DFT results

| formula | symmetry | system | method | result | lab value |
|---|---|---|---|---|---|
| rocksalt PbSe | - | ε_biax = -0.8% in the (110) plane | GFN1-xTB (tight binding) | energy relative to the unstrained cell 1.842 meV/atom; mean in-plane stress, positive in tension -1.440 GPa | - |
| Zn2As2O7 | C2/m | ε_biax = -1% in the (010) plane | PBEsol | volume 11.8 Å³ per atom | unstrained Zn2As2O7 (C2/c): volume 12.13 Å³/atom (240 K, diffraction) |
| Ta3NbO10 | Pmm2 | +0.5% biaxial strain in the (001) plane | PBE | calculated smallest direct gap 2.442 eV | - |
| SrHF | F-43m | ε_biax = -0.75% in the (001) plane | PBEsol | static dielectric constant 7.9 | - |